First-principles data

cubic BaF2 (space group Fm-3m) was studied in r²SCAN+rVV10, where its static ε_r equals 7.4. Experimentally, it has a static permittivity of 7.2. CuCaP2O7 (space group P2_1/c) was studied in PBE0, where its theoretical bandgap energy equals 5.06 eV. Within PBE0, InCdCsTe3 (space group C2/c) is found to have a theoretical direct band gap of 2.70 eV. Experiment gives it a band gap of 1.78 eV (direct). zinc-blende manganese sulfide was studied in B3LYP, where its a-axis lattice constant equals 5.669 Å. In experiments on it, a = 5.606 Å (β, B3). niobium triselenide (NbSe3) (space group P2_1/m) was studied in r²SCAN+D3, where its incompressibility equals 46 GPa. Within optB88-vdW, rhombohedral bismuth (space group R-3m) is found to have an incompressibility of 33 GPa. Measurements on it find a bulk modulus of 31.3 GPa (293 K). rutile zinc fluoride (space group P4_2/mnm) was studied in vdW-DF2, where its V/N equals 12.6 A^3/atom. When it is measured, the volume is 11.55 Å³/atom (diffraction). ruthenium (Ru) was studied in r²SCANh, where its incompressibility equals 360 GPa. In experiments on Ru (P63/mmc), the bulk modulus is 320.8 GPa (298 K, isothermal).